DFT results

## Zn2PI (space group I-42d)
r2SCAN results
relative energy of the α-NaFeO2-type form: 287 meV per atom

## CaNb3O8 (space group Cm, monoclinic)
r2SCAN results
density: 4.30 g/cm³
energy above competing phases: 97 meV/atom
cohesive energy: 6.62 eV/atom
states at Fermi level: 0.09 per eV per atom

## pyrochlore Ca2Ir2O7, compare: mixture
RPBE against the same mixture relaxed again results
energy in RPBE above the mixture of its competing phases: -19 meV per atom

## rucklidgeite (PbBi2Te4) (space group R-3m)
HSE06 results
calculated band gap: 0.94 eV
observed: band gap 0.23 eV (an indirect gap, at 17 K, by angle-resolved photoemission, on a single crystal)

## VCo2Ni (space group R-3m)
PBEsol+DMFT at 600 K with a fixed double counting, paramagnetic results
paramagnet's gap by DMFT: 0.0 eV
mass enhancement by DMFT: 1.52
electronic heat capacity coefficient γ by DMFT, per formula unit: 15.2 mJ/(mol K²)
largest instantaneous local moment along one axis by DMFT: 1.88 μB
paramagnet's largest lasting local moment along one axis by DMFT: 0.25 μB

## GeMoO4 (space group C2/m, monoclinic)
r2SCAN0 results
energy of formation: -1.96 eV/atom

## Cu2Se3SiTeZn (space group Cm, monoclinic)
r2SCAN results
energy of formation: -0.41 eV/atom

## Rb2AgAs (space group Cmcm)
HSE06 results
calculated band gap: 1.70 eV

## Ba3SnN (space group P63/mmc)
r2SCAN+rVV10 results
calculated band gap: 0.00 eV

## As4GeTe7 (space group P-3m1, trigonal)
rev-vdW-DF2 results
net moment: 0.00 μB/atom

## CrO4Ti (space group P2_1/c, monoclinic), start: HSE06
G0W0@HSE06 results
band gap by G0W0 from HSE06: 1.26 eV
least direct gap within one spin by G0W0 from HSE06: 1.28 eV
splitting of the conduction edge between the spins by G0W0 from HSE06: 1.69 eV
splitting of the valence edge between the spins by G0W0 from HSE06: 0.24 eV

## HgNi2Tm6 (space group Immm, orthorhombic), (100) face, ISPIN = 1
r2SCAN results
work function: 2.95 eV

## C3SiTi4 MAX phase, double counting: fixed, bands: r2scan, kelvin: 600
r2SCAN+DMFT at 600 K with a fixed double counting results
magnetic ions' share of the states at the poorer edge of the gap by DMFT, taken as 0 if there is no gap or a wide band sets it: 0.00 %

## HfMoO4 (space group P2/c, monoclinic)
r2SCAN0 results
calculated least direct gap: 3.03 eV
density: 7.99 g/cm³
energy above competing phases: 66 meV/atom

## O3Rb2V (space group Cmce, orthorhombic)
HSE06 results
largest atomic moment: 0.67 μB
magnetisation: 0.00 T
lead of parallel spins over the best other order: -55 meV per magnetic atom

## Be2Te3Zn (space group Imm2, orthorhombic), (010) face
r2SCAN results
surface energy: 0.37 J/m2

## stannite CuGaS4Zn2
r2SCAN results
volume: 19.1 Å³/atom
observed: volume 19.03 Å³/atom (299 K, diffraction)

## KNaCl2 (space group R-3m)
r2SCAN+rVV10 results
volume: 25.6 Å³/atom

## BaFSe (space group Cmce, orthorhombic), (101) face
r2SCAN+rVV10 results
surface energy: 0.59 J/m2

## CuOZr3 (space group Cmcm, orthorhombic)
r2SCAN results
energy of formation: -1.28 eV/atom

## CeGeTi (space group P4/nmm, tetragonal)
r2SCAN results
energy of formation: -0.70 eV/atom

## Al4FeGd (space group P2_1/m, monoclinic), (001) face
r2SCAN results
work function: 4.15 eV

## Ba2O3Zn (space group C2/c, monoclinic)
the RPA on the volume (on r2SCAN's orbitals) results
volume by the RPA: 17.39 Å³ per atom
observed: volume 17.36 Å³/atom (diffraction)

## Al2GeN4Zn (space group I-42m, tetragonal)
AFQMC on cohesion (with the RPA's size correction) results
cohesive energy by AFQMC: 4.98 eV per atom
share of the cohesive energy that comes from correlation: 41 %